Computed values

ZrTaF6 [Fm-3m]
functional: GGA-PBE
volume: 18 Å³ per atom

zinc-blende ZnS [F-43m], +2% uniaxial strain along [111]
functional: PW91
volume: 21 Å³ per atom
experiment: unstrained ZnS (F-43m): volume = 19.09 Å³/atom (diffraction)

YSc5N6 [Pmmm], -1% biaxial strain in the (001) plane
functional: r²SCAN
volume: 12 Å³ per atom

SiGe5 [I-4m2], at 1.5 GPa
functional: DFT-LDA
volume: 21 Å³ per atom

In2Al3NAs4 [R3m]
functional: GGA-PBEsol
volume: 22 Å³ per atom

Co3NiB2 [Fmm2], +1.5% uniaxial strain along [010]
functional: PET-OMat-S (machine-learned potential)
volume: 9 Å³ per atom

PtNiGeSi [Pm], at 7.5 GPa
functional: GGA-PBEsol
volume: 13 Å³ per atom

manganese sulfide [Fm-3m]
functional: SevenNet-0 (machine-learned potential)
volume: 17 Å³ per atom
experiment: MnS (F-43m): volume = 21.95 Å³/atom (diffraction)